DFT results

With r2SCAN, we obtain for NbMo4Si3 (I4/mcm, no. 140) a formation energy from the elements of -0.42 eV per atom.
Calculations on LiGaMo2O8 (P-1, no. 2) with HSE06 yield a calculated Eg (direct) of 4.86 eV.
With r2SCAN+rVV10, we obtain for CdC4HO4N3·2H2O (P21/c, no. 14) a mass density of 2.68 g/cm³, an E_compound − E_competing phases of 185 meV per atom and an E_coh of 4.70 eV per atom.
With r2SCAN, we obtain for a BaPd2Au3(21-30) slab (P6/mmm, no. 191) a γ_surf of 1.07 J/m2.
Calculations on MgAs2O6 (P-31m, no. 162) with a hybrid's calculation of manganese's light (HSE06 ΔSCF on r2SCAN+U's structure, scaled to measurement) yield a photon energy of Mn(II) emission of 2.057 eV.
Calculations on tetradymite (Bi14Te13S8) with r2SCAN+rVV10 yield a K0 of 30 GPa.
With r2SCAN, we obtain for an YGa6(201) slab (P4/nbm, no. 125) a γ_surf of 0.76 J/m2.
Calculations on a dilute Ge solute in NiSi (Pmmn, no. 59) with r2SCAN yield a solution energy of Ge relative to its pure element of 0.56 eV, a Ge solution enthalpy at saturation of 0.56 eV and a change in crystal volume on incorporating a single germanium impurity of 2.8 Å^3.
Calculations on a Sb(N3)3(10-1) slab (P-1, no. 2) with r2SCAN+rVV10 yield a γ_surf of 0.24 J/m2.
Calculations on the (10-10) surface of ZrTi3As4 (P3m1) with r2SCAN yield a γ_surf of 1.17 J/m2.
Calculations on Nb3Te2 (I4/mmm, no. 139) with r2SCAN+rVV10 yield a V/N of 22.6 Å³/atom.
With r2SCAN, we obtain for Nb4Fe2N (Fd-3m, no. 227) a mass density of 8.28 g/cm³, an E_compound − E_competing phases of -6 meV per atom, an E_coh of 6.17 eV per atom and a total DOS at the Fermi energy of 0.63 per eV per atom.